DFT results

Task: estimate the HSE06@PBE result for CdZnW₂O₈ in P2, #3 (+4.5% shear strain between [001] and [010]).
Answer: theoretical smallest direct gap 4.786 eV

Task: estimate the PBE+D3(BJ) result for bismuth(III) sulfide (Bi₂S₃) in R3̄m, #166.
Answer: shear modulus (Hill average) 24.27 GPa, Young's modulus (Hill average) 60.10 GPa, elastic constant C11 95.46 GPa, elastic constant C12 27.06 GPa and elastic constant C13 22.02 GPa
When Bi2S3 (Pnma) is measured, the Young's modulus is 41.5 GPa.

Task: estimate the BLYP result for HfZrN₂ in C2/m, #12 (+3% uniaxial strain along [001]).
Answer: theoretical band gap 0.00 eV

Q: What does PBE+U give for K₂Na₆Ni₅O₁₀ in Cm, #8?
A: The lattice constant a is 8.735 Å, the lattice constant b is 13.99 Å, the lattice constant c is 5.843 Å and the β of the conventional cell is 112.8 °.